Computed values

Calculations on trigonal BaAg2Se2 in P-3m1 (lattice parameters set to SrAg2Se2 values) with PBEsol (remark: without LO-TO splitting) yield a highest-frequency Γ mode without LO–TO splitting of 180 cm^-1. With r2SCAN+D3(BJ)+SOC, we obtain for monoclinic GeTe2 (germanium ditelluride) in P21/c (under 6 GPa pressure) a mean density of states in a window of roughly ±0.4 eV centred on EF of 0.238 states/eV per atom. With HSE06, we obtain for trigonal Be3HgZn2Te6 in P3m1 a formation energy of -0.4 eV/atom. With PET-OMAD-S (machine-learned potential), we obtain for orthorhombic Pb3CdTe4 in Pmmm ((001)-plane biaxial strain: +1%) (remark: without LO-TO splitting) a highest-frequency Γ mode without LO–TO splitting of 112 cm^-1. With r2SCAN, we obtain for cubic MgHfRuPt in F-43m a formation energy of -0.8 eV/atom. With LDA, we obtain for trigonal Hf6N2O in P-31m (lattice parameters set to Ti6N2O values) a mean density of states in a window of roughly ±0.2 eV centred on EF of 0.649 states/eV per atom. Calculations on Cu3UO4 in I4/mmm with PBEsol yield a volume of 11 Å^3/atom. With rVV10, we obtain for triclinic HfZr2Se3S3 in P1 a volume of 25 Å^3/atom. Calculations on CaAg2Ga3 in P6/mmm with r2SCAN yield a c-axis resistivity scaling figure of merit (ρ0λ) of 12.75 10⁻¹⁶ Ω m². Calculations on monoclinic K2NaGaI4 in P2/m with PBEsol yield a ΘD (elastic) of 139.6 K. Calculations on AlIn3P4 in P-43m (-2% uniaxial strain along [111]) with MGGAC yield a calculated lowest direct bandgap of 2.241 eV. In the lab, AlIn3P4 (alloy, P63mc) shows a band gap of 2.05 eV (nanostructure, 300 K, cathodoluminescence). With r2SCAN, we obtain for FrBiCl6 in R-3 a lowest ω_opt(Γ) (< 0 if imaginary) of 34.98 cm^-1, an average high-frequency dielectric constant of 3.409 and a static refractive index n(0) averaged over directions of 1.846. Calculations on Cd2SeTe in Pmc21 with PBEsol (remark: without LO-TO splitting) yield a highest-frequency Γ mode without LO–TO splitting of 182 cm^-1. With r2SCAN, we obtain for B19 TiAu in Pmma ((100)-plane biaxial strain: -1%) a mean density of states in a window of roughly ±0.2 eV centred on EF of 0.731 states/eV per atom, an average Fermi velocity of 3.678 10⁵ m/s, a spin polarisation in the vicinity of the Fermi level of 16.40 %, a largest single-site spin moment (m_max) of 0.979 μ_B, an E(ε) − E(0) of 2.996 meV per atom and a mean biaxial stress (tension positive) of -2.958 GPa. When unstrained TiAu (orthorhombic Pmma) is measured, the ordered moment is 0.15 μB (for Ti, neutron diffraction). With r2SCAN+rVV10, we obtain for rhombohedral BeZnSeTe in R3m a formation energy of -0.6 eV/atom. Calculations on tetragonal Mg2WAu3 in P4/mmm with SOGGA yield a mean density of states in a window of roughly ±0.2 eV centred on EF of 0.440 states/eV per atom. With PBEsol, we obtain for rhombohedral MgCdZn3S5 in R3m (-2% strain applied along the [1-100] axis) a lowest ω_opt(Γ) (< 0 if imaginary) of 34.45 cm^-1, an average high-frequency dielectric constant of 5.726 and a static refractive index n(0) averaged over directions of 2.393. Calculations on cubic Cs2NaIrCl6 in Fm-3m with PBEsol yield a lowest ω_opt(Γ) (< 0 if imaginary) of 48.57 cm^-1, an average high-frequency dielectric constant of 3.344, a static refractive index n(0) averaged over directions of 1.829 and an extraordinary minus ordinary refractive index of 0.000. Calculations on rhombohedral HgZnSSe in R3m with HSE06 yield a calculated energy band gap of 0.7 eV. Calculations on monoclinic Cu2ZnSiSe2Te2 in C2 with r2SCAN yield a volume of 24 Å^3/atom. With LDA, we obtain for monoclinic InGaAsP in Cc an energy relative to the composition-weighted average of InGaP2 and InGaAs2 in their I-42d forms of 2.572 meV per atom. Calculations on orthorhombic TiIrRuCu in Pmmm with vdW-DF-C09 yield a volume of 13 Å^3/atom. Calculations on monoclinic Y3LuO8 in Cm with PBEsol yield a formation energy of -3.0 eV/atom. Calculations on Li2GaAlSe2S2 in C2 (on the lattice of Li2InAlSe2S2) with r2SCAN0 yield a calculated energy band gap of 3.9 eV.